{"formula": "cubic Rh", "sg": "Fm3̄m, No. 225", "xc": "PBEsol", "volume [Å³/atom]": 13.5, "measured": "volume 13.75 Å³/atom (diffraction)"}
{"formula": "aminated (001) face of monoclinic-phase HfO₂ carrying 3.8 bridge-bonded NH₂ and 3.8 bridge-bonded OH per square nanometer, after adsorbing 3.8 molecules of HCl per square nanometer", "case": "simulation cell with a 1.05 nm² cross-section parallel to the surface", "xc": "rev-vdW-DF2//r2SCAN+rVV10", "remark": "a rebuilt layer, which a real surface needn't reach; the starting surface has a lower form", "shift of the vacuum level from the unmodified surface (against the potential deep in the slab) [eV]": -0.05}
{"formula": "substitutional fluorine impurity (F_O) in amorphous In-Ga-Zn-O of composition In:Ga:Zn = 1:4:1", "case": "charge +1, as a fluoride ion, with F bonded to Zn at 2.07 Å, Zn at 2.08 Å, In at 2.24 Å", "xc": "r2SCAN", "remark": "a learned potential made the glass", "highest harmonic wavenumber of the defect's atoms, with the host held [cm-1]": 357, "Bader charge of that F [e]": -0.80}
{"formula": "low-density amorphous InGaZnO₄ (5.24 g/cm³)", "case": "O atom (bonded to 3 Ga; 2.58 Å from the defect) at an O vacancy (charge +2; the missing O was bonded to 1 In and 2 Ga; nearest metals Ga at 1.9 Å, Ga at 2.2 Å, In at 2.7 Å, Ga at 3.2 Å and Zn at 3.5 Å)", "xc": "HSE06 on r2SCAN geometries", "remark": "such values missed their lab check; a learned potential made the glass", "quadrupole coupling C_Q of ¹⁷O [MHz]": 6.97}
{"formula": "C₂H₆/fluorinated w-ZnO(101̄0) (11.9 F nm⁻²)", "case": "0.75 intact molecules per nm²", "xc": "r2SCAN+rVV10", "remark": "the surface is metastable, as it has a lower form", "shortest nonbonded distance from adsorbate H to surface Zn [Å]": 2.77, "largest change in C-H bond length on adsorption [Å]": 0.002, "largest change in C-C bond length on adsorption [Å]": -0.001}
{"formula": "CpH adsorbed on Ni-terminated δ-Ni2Si(100) (axes b < a < c)", "xc": "rev-vdW-DF2", "remark": "this method missed its lab check on binding energies", "harmonic free energy of adsorption at 10 Pa (200 °C) [eV]": -0.77, "harmonic free energy of adsorption at 10 Pa (300 °C) [eV]": -0.50, "harmonic free energy of adsorption at 10 Pa (400 °C) [eV]": -0.22}
{"formula": "Si₄O₅N₂/Si(001) interface", "case": "Si dangling bond (backed by three Si, a model of the Pb1 centre) near the interface, 1.0 Å into the Si from interface 2, total charge 0, reaction: Si• + H2 → Si-H + H", "xc": "RPBE", "remark": "one path at one site in one model; the released atom ends up bonded, not free; the same calculation in HSE06 missed its lab check", "energy of the initial state relative to the neutral dangling bond alone and H2 in the gas [eV]": 0.70, "energy of the transition state relative to the neutral dangling bond alone and H2 in the gas [eV]": 1.56, "energy of the final state relative to the neutral dangling bond alone and H2 in the gas [eV]": 1.11, "reaction energy from separated reactants to separated products [eV]": 1.47}
{"formula": "the gas-phase reaction CuCl(NH3) → CuCl + NH3", "xc": "a collision-limit estimate on ωB97M-V//PBE0-D3(BJ)", "remark": "not checked against measurements", "log10 of an upper bound on the high-pressure rate constant in s⁻¹ (200 °C)": -1.2, "log10 of an upper bound on the high-pressure rate constant in s⁻¹ (300 °C)": 2.0, "log10 of an upper bound on the high-pressure rate constant in s⁻¹ (400 °C)": 4.2}
{"formula": "NHNH adsorbed on the Mo/N-terminated (001) surface of β-Mo₂N", "xc": "rev-vdW-DF2", "remark": "this method missed its lab check on binding energies", "harmonic free energy of adsorption at 10 Pa (200 °C) [eV]": -2.28, "harmonic free energy of adsorption at 10 Pa (300 °C) [eV]": -2.01, "harmonic free energy of adsorption at 10 Pa (400 °C) [eV]": -1.74}
{"formula": "Al(CH₃)Cl₂(ads) → AlCl₂(ads) + CH₃(ads) on Ru(0001)", "xc": "optB88-vdW//rev-vdW-DF2", "remark": "this method puts whole depositions too far uphill; a bond is so stretched that an adsorbate may be little more than its pieces", "reaction energy (each species adsorbed separately) [eV]": 0.02}
{"formula": "the gas-phase reaction YCl3(PH3) → YCl3 + PH3", "xc": "a collision-limit estimate on CCSD(T)//PBE0-D3(BJ)", "remark": "not checked against measurements", "log10 of an upper bound on the high-pressure rate constant in s⁻¹ (200 °C)": 7.6, "log10 of an upper bound on the high-pressure rate constant in s⁻¹ (300 °C)": 9.2, "log10 of an upper bound on the high-pressure rate constant in s⁻¹ (400 °C)": 10.3}
{"formula": "amorphous multicomponent oxide with In, Ga and Zn cations in a mole ratio of 2:3:1", "case": "Ga atom (neighbours O at 1.84, 1.87 and 1.94 Å; H at 1.61 Å; nearest metal Ga at 2.96 Å; 1.61 Å from the defect) at an O vacancy holding one H (charge +1; as H on metal; the missing O was bonded to 1 In and 2 Ga; nearest metals Ga at 1.7 Å, In at 2.0 Å, Ga at 2.8 Å, Ga at 2.9 Å and Ga at 3.3 Å)", "xc": "r2SCAN", "remark": "not checked against measurements; a learned potential made the glass; without the cell's charged background, about 0.2 eV higher per unit of positive charge; with the core hole its sign may differ", "initial-state Ga 1s binding-energy shift (relative to its element's mean in the defect-free film) [eV]": 0.37, "initial-state Ga 1s binding-energy shift (relative to the same atom without the defect) [eV]": 0.12}
{"formula": "aqueous reaction NbO(OH)₂-NHNbO(OH)₂ + F⁻ (Nb–N cleavage, cluster model of an oxidized Nb nitride surface)", "case": "explicit solvation by 3 further H2O, 1 mol dm⁻³ etchant, mechanism in which the metal first coordinates the new ligand", "xc": "r2SCAN-D4/SMD//B3LYP-D4", "remark": "this method missed its lab check; the vibrations don't confirm a saddle; the metal has fewer neighbors than in many solids, so may react far more easily than its film; the metal may hold too few waters; ωB97M-V's barriers on metals are below measured ones; forms with a further bridge, which can be much lower, were left out", "Gibbs energy barrier at 25 °C (largest rise from the reactants or any minimum reached first) [kJ/mol]": 45.3, "log10 of the Eyring rate per bond in s⁻¹ (25 °C, 1 mol/L of etchant)": 4.9}
{"formula": "the gas-phase reaction HfI4 + HOSiH2OSiH2OH → Hf(OSiH2OSiH2OH)I3 + HI", "case": "second reactant: a molecular model of a pair of neighbouring silanols; surface modeled: silica", "xc": "transition-state theory with Eckart tunneling on ωB97M-V//ωB97X-D3(BJ)", "remark": "not checked against measurements; a proton relay through the neighboring OH wasn't searched, and can be far lower; another of the model's groups binds in the highest saddle, which may lie too low; overstated, as the saddle lies below the reactants", "log10 of the rate constant in cm³ molecule⁻¹ s⁻¹ (100 °C, high-pressure limit)": -9.7, "log10 of the rate constant in cm³ molecule⁻¹ s⁻¹ (200 °C, high-pressure limit)": -10.1, "log10 of the rate constant in cm³ molecule⁻¹ s⁻¹ (300 °C, high-pressure limit)": -11.0, "log10 of the rate constant in cm³ molecule⁻¹ s⁻¹ (400 °C, high-pressure limit)": -11.7}
{"formula": "gaseous HfHCl2⁺", "case": "singlet, cation of: dichlorohydridohafnium", "xc": "ωB97X-D3(BJ)", "Hirshfeld charge on the Hf atom [e]": 1.12, "Hirshfeld charge on the H atom [e]": -0.10, "Hirshfeld charge on each Cl atom [e]": -0.01}
{"formula": "(202̄1)[12̄10] STGB in hcp Hf", "xc": "r2SCAN", "remark": "this method missed its lab check", "grain boundary energy [J/m²]": 0.634, "excess volume per area [Å]": 0.00}
{"formula": "5-layer stack of WSe2 in AbA CaC BcB CaC AcA stacking", "case": "bottom-up stacking notation, uppercase anions", "xc": "LDA", "remark": "not checked against measurements", "mean electrostatic potential at layer 2's atoms minus layer 1's (from the bottom) [mV]": 77.8, "mean electrostatic potential at layer 3's atoms minus layer 2's (from the bottom) [mV]": 63.4, "mean electrostatic potential at layer 4's atoms minus layer 3's (from the bottom) [mV]": -62.0, "mean electrostatic potential at layer 5's atoms minus layer 4's (from the bottom) [mV]": -14.4}
{"formula": "orthorhombic PdF₂", "sg": "Pbca, No. 61", "xc": "rev-vdW-DF2", "remark": "not checked against measurements; counts from a falsely ferromagnetic state of an element; open d shells are described poorly without a U", "harmonic enthalpy of formation at 298 K (from solid Pd and F2 gas at 1 bar) [eV/atom]": -1.143}
{"formula": "amorphous TiO₂ surface bearing 4.1 OH groups per nm²", "case": "MoCl5 adsorbed on a full inhibitor layer of 3-hexyne (bound by hexyne + H* → C6H11*; 2.7 per nm²), 1.46 nm² periodic slab, gas held at 10 Pa", "xc": "transition-state theory on rev-vdW-DF2//r2SCAN+rVV10", "remark": "not checked against measurements; one patch of a glass that a learned potential made; with estimated vibrations", "log10 of the equilibrium fractional coverage by the intact molecule, ignoring reactions (400 °C)": -10.2}
{"formula": "the aqueous cleavage of the Mo-O bond of MoO2(OH)-OMoO2OH (a cluster model of MoO3) by HBr", "case": "3 further explicit waters, etchant at 1 mol/L, its parts already together, a path on which the metal first binds the new group", "xc": "B3LYP-D4/C-PCM", "remark": "this method missed its lab check; the vibrations don't confirm a saddle; the metal has fewer neighbors than in many solids, so may react far more easily than its film; the metal may hold too few waters; ωB97M-V's barriers on metals are below measured ones; forms with a further bridge, which can be much lower, were left out", "Gibbs energy rise at 25 °C (between the two points that set ωB97M-V's barrier) [kJ/mol]": 24.7}
{"formula": "(0001)-oriented GaN with an otherwise H-terminated surface and one Al in place of the nearest top atom of the same kind that is not bound to the reacting site", "case": "reaction CH3* + H* → CH4(g) (recombinative desorption) at two neighbouring top atoms (Ga-CH3 and Ga-H), H on 3 of every 4 surface atoms, 1.05 nm² slab cell", "xc": "r2SCAN+rVV10", "zero-point correction to the activation barrier [eV]": -0.08, "zero-point correction to the reaction energy (to the separated products) [eV]": 0.01}
{"formula": "Zr(OH)₅(H₂O)⁻ (aq)", "case": "S = 0 state in a distorted octahedral environment", "xc": "ωB97M-V/SMD//B3LYP-D4 with no outer waters", "intrinsic atomic orbital charge on Zr [e]": 1.66, "mean intrinsic atomic orbital charge per hydroxide ligand [e]": -0.56, "intrinsic atomic orbital charge on the water ligand [e]": 0.13, "intrinsic atomic orbital charge on the most positive H [e]": 0.427}
{"formula": "a free-standing (-101) film of 8 cation layers cut from monoclinic (P21/c) ZrO2", "case": "with 3 × (O added as a peroxide) on each face per 35 Å² cell", "xc": "r2SCAN+rVV10", "remark": "not checked against measurements", "change from the bulk in the spacing between cation layers 1 and 2 (counted from the surface, mean of both faces) [%]": 4.2, "change from the bulk in the spacing between cation layers 2 and 3 (counted from the surface, mean of both faces) [%]": 0.9, "change from the bulk in the spacing between cation layers 3 and 4 (counted from the surface, mean of both faces) [%]": 0.3, "change from the bulk in the spacing between cation layers 4 and 5 (counted from the surface, mean of both faces) [%]": 0.5}
{"formula": "MoO₂Br₂* dissociation to MoO₂Br* + Br* on C₂H₅/Mo(110) with 3.6 C₂H₅ species/nm²", "case": "1.12 nm² of surface per periodic cell", "xc": "harmonic transition-state theory on optB88-vdW//rev-vdW-DF2", "remark": "the same calculation in rev-vdW-DF2 missed its lab check on clean surfaces' barriers; the layer rearranges into a higher form than its reference, and a lower one may exist; the barrier may be too high, as the path starts above the reactants' lowest state; the saddle has no imaginary mode on a rigid slab; may be too fast, as any rise to the separated fragments isn't counted", "log10 of the forward rate constant in s⁻¹ (200 °C)": 3.9, "log10 of the forward rate constant in s⁻¹ (300 °C)": 5.4, "log10 of the forward rate constant in s⁻¹ (400 °C)": 6.4}